Calculated properties

Calculations on ordered Si₀.₅Ge₀.₅ (Amm2, orthorhombic) with HSE (remark: without LO-TO splitting) yield an ω_max(Γ) of 484 cm-1. In experiments on Si0.5Ge0.5 (diamond-type random alloy, Fd-3m), the highest zone-centre phonon is 490 cm⁻¹ (film, 300 K, Raman scattering). With GGA-PBEsol, we obtain for PtNi5 (P-6m2) (remark: without LO-TO splitting) an ω_max(Γ) of 295 cm-1. With r²SCAN, we obtain for MgCN₂ (P6₃/mmc, hexagonal) (+1.5% shear strain between [1-100] and [11-20]) (remark: without LO-TO splitting) an ω_max(Γ) of 2317 cm-1. With r²SCAN, we obtain for ordered Hf₀.₅Zr₀.₅O₂ (P-4m2, tetragonal) (remark: without LO-TO splitting) an ω_max(Γ) of 667 cm-1. With PET-OMAD-S (machine-learned potential), we obtain for Au₅Ag (P-62m, hexagonal) (+1.5% shear strain between [0001] and [11-20]) (remark: without LO-TO splitting) an ω_max(Γ) of 150 cm-1. With SevenNet-0 (machine-learned potential), we obtain for CsOsF6 (R-3) (remark: without LO-TO splitting) an ω_max(Γ) of 610 cm-1. Calculations on SiSTe (R-3m, rhombohedral) (+1.5% biaxial strain in the (0001) plane) with HSE06+D3(BJ) (remark: without LO-TO splitting) yield an ω_max(Γ) of 440 cm-1. With GGA-PBEsol, we obtain for NaScBi₂O₆ (R3, rhombohedral) (remark: without LO-TO splitting) an ω_max(Γ) of 544 cm-1. Calculations on hexagonal diamond Si (P6₃/mmc, hexagonal) (-1% biaxial strain in the (11-20) plane) with GGA-PBEsol (remark: without LO-TO splitting) yield an ω_max(Γ) of 511 cm-1. In experiments on unstrained Si (4-layer polytype, P63/mmc), the highest zone-centre phonon is 516 cm⁻¹ (powder, Raman at room temperature). Calculations on kawazulite (Bi₂Te₂Se) (+1.8% shear strain between [11-20] and [1-100]) with HSE06+D3(BJ) (remark: without LO-TO splitting) yield an ω_max(Γ) of 162 cm-1. As measured, Bi2Te2Se (R-3m) has a highest zone-centre phonon of 155 cm⁻¹ (at 10 K, by Raman scattering, on a single crystal). Calculations on CsSr₂O₆I (R-3, rhombohedral) with LDA (remark: without LO-TO splitting) yield an ω_max(Γ) of 664 cm-1. With GGA-PBEsol, we obtain for Sn5S4Te (R-3m) (remark: without LO-TO splitting) an ω_max(Γ) of 222 cm-1. Calculations on BaLaZn₂Si₂ (P-3m1, trigonal) (+2% biaxial strain in the (0001) plane) with r²SCAN (remark: without LO-TO splitting) yield an ω_max(Γ) of 274 cm-1. Calculations on VPt3 (Pm-3m) (-3% uniaxial strain along [001]) with CHGNet 0.3.0 (machine-learned potential) (remark: without LO-TO splitting) yield an ω_max(Γ) of 142 cm-1. With PET-MAD-S 1.6 (machine-learned potential), we obtain for Cu₂SnTe₃ (Imm2, orthorhombic) (+0.8% biaxial strain in the (001) plane) (remark: without LO-TO splitting) an ω_max(Γ) of 183 cm-1. Calculations on ZnPtAl5 (P4/mmm) with MACE-MPA-0 (machine-learned potential) (remark: without LO-TO splitting) yield an ω_max(Γ) of 294 cm-1. With GGA-PBEsol, we obtain for PbFCl-type LaSF (remark: without LO-TO splitting) an ω_max(Γ) of 335 cm-1. Calculations on Mo₂Co₃Cu (R-3m, rhombohedral) with GGA-PBEsol (remark: without LO-TO splitting) yield an ω_max(Γ) of 423 cm-1. With GGA-PBEsol, we obtain for Na2AgCuSe2 (P-6m2) (remark: without LO-TO splitting) an ω_max(Γ) of 211 cm-1. With r²SCAN, we obtain for Mg₂ZnO₃ (Cc, monoclinic) (+2.4% biaxial strain in the (001) plane) (remark: without LO-TO splitting) an ω_max(Γ) of 539 cm-1. With GGA-PBEsol, we obtain for TiPtAg (P4/nmm, tetragonal) (remark: without LO-TO splitting) an ω_max(Γ) of 265 cm-1. With PBEsol+D3, we obtain for ordered K₀.₅Li₀.₅CuBr₂ (I222, orthorhombic) (+1% uniaxial strain along [010]) (remark: without LO-TO splitting) an ω_max(Γ) of 350 cm-1. Calculations on NaSr₂TlCl₆ (R3, rhombohedral) with r²SCAN (remark: without LO-TO splitting) yield an ω_max(Γ) of 230 cm-1. With rVV10, we obtain for CaO₄ (P2/m, monoclinic) (remark: without LO-TO splitting) an ω_max(Γ) of 1326 cm-1. Calculations on MgHfAu₂Si₂ (P-6m2, hexagonal) with MACE-MPA-0 (machine-learned potential) (remark: without LO-TO splitting) yield an ω_max(Γ) of 288 cm-1. With GGA-PBEsol, we obtain for CaPb2SnTe4 (P2/m) (+2.4% uniaxial strain along [001]) (remark: without LO-TO splitting) an ω_max(Γ) of 170 cm-1. With HSE, we obtain for BeCu2SnSeS3 (P1) (at 20 GPa) (remark: without LO-TO splitting) an ω_max(Γ) of 698 cm-1. Calculations on GaSeF (R3m, rhombohedral) (at 6 GPa) with PET-OMAD-S+D3(BJ) (machine-learned potential) (remark: without LO-TO splitting) yield an ω_max(Γ) of 609 cm-1. Calculations on TiPt2S3Se3 (Cm) with PET-OMAD-S+D3(BJ) (machine-learned potential) (remark: without LO-TO splitting) yield an ω_max(Γ) of 410 cm-1. Calculations on BeZn₃TeS₃ (R3m, rhombohedral) with GAM (remark: without LO-TO splitting) yield an ω_max(Γ) of 463 cm-1. With PET-OMAD-S (machine-learned potential), we obtain for HgGaSe₂ (R-3m, rhombohedral) (remark: without LO-TO splitting) an ω_max(Γ) of 177 cm-1. With rVV10, we obtain for Ge₃TeSe₈ (R-3m, rhombohedral) (remark: without LO-TO splitting) an ω_max(Γ) of 245 cm-1.